{"compound": "C15 LaPt2", "space_group": "Fd-3m, no. 227", "method": "HSE06+D3", "formation energy per atom [eV per atom]": -1.2}
{"compound": "RuIn3", "space_group": "P42/mnm, no. 136", "system": "using the r²SCAN-relaxed structure", "method": "QSGW with the vertex", "calculated minimum direct energy gap [eV]": 0.82}
{"compound": "coloradoite (HgTe)", "method": "LDA", "frequency of the q = 0 transverse optical mode [cm-1]": 116, "experimental value": "zone-centre TO phonon = 14.63 meV (zinc blende, 290 K, neutron scattering)"}
{"compound": "NaCl-type YbS", "method": "rev-vdW-DF2", "G_iso [GPa]": 54.1, "polycrystalline Young's modulus E [GPa]": 129, "isotropic Poisson's ratio": 0.190, "elastic constant C11 [GPa]": 186, "elastic constant C12 [GPa]": 11.3, "elastic constant C13 [GPa]": 11.3}
{"compound": "strontiofluorite (SrF2)", "method": "PBEsol", "calculated minimum direct energy gap [eV]": 6.99}
{"compound": "IrS2", "space_group": "Pnma, no. 62", "system": "using the r²SCAN-relaxed structure", "method": "HSE06", "calculated bandgap [eV]": 1.1, "experimental value": "optical gap = 0.9 eV (300 K, direct)"}
{"compound": "rock-salt EuSe", "space_group": "Fm-3m, no. 225", "method": "PBE", "formation energy per atom [eV per atom]": -2.0, "experimental value": "formation enthalpy = -450.4 kJ/mol (298 K)"}
{"compound": "B2 CsBr", "method": "rVV10", "G_iso [GPa]": 10.6, "polycrystalline Young's modulus E [GPa]": 26.6, "isotropic Poisson's ratio": 0.261, "elastic constant C11 [GPa]": 33.4, "elastic constant C12 [GPa]": 11.1, "elastic constant C13 [GPa]": 11.1, "experimental value": "shear modulus = 8.8 GPa (cubic, polycrystal, 293 K), Young's modulus = 22 GPa, Poisson's ratio = 0.26 (cubic, 293 K, polycrystalline average calculated from single-crystal elastic data), C11 = 30.63 GPa (CsCl type, single crystal, 298 K, adiabatic), C12 = 8.4 GPa (CsCl type, single crystal, 298 K)"}
{"compound": "GaN", "method": "optB86b-vdW", "elastic constant C33 [GPa]": 367, "elastic constant C44 [GPa]": 89.3, "elastic constant C66 [GPa]": 106, "experimental value": "C33 = 387 GPa (wurtzite, 300 K), C44 = 101 GPa (wurtzite), C66 = 123 GPa (give or take 10)"}
{"compound": "LiEuPSe4", "space_group": "Ama2, no. 40", "method": "PBEsol", "cell volume per atom [Å³/atom]": 24}
{"compound": "orthorhombic BaCO3", "space_group": "Pnma, no. 62", "method": "PBE0", "calculated bandgap [eV]": 7.0}
{"compound": "orthorhombic Ag2SO4", "method": "AM05", "calculated bandgap [eV]": 1.4, "experimental value": "optical gap = 3.86 eV (at room temperature, by diffuse reflectance, on a polycrystalline sample)"}